| Crystal | Space group | System | expt. | Functional | Calculated band gap [eV] |
|---|---|---|---|---|---|
| Al2GaN3 | #36 | [010]–[100] shear strain: +4.5% | Al2GaN3 (alloy, P63mc): band gap = 4.87 eV (film, optical transmittance and reflectance) | GGA-PBEsol | 3.3 |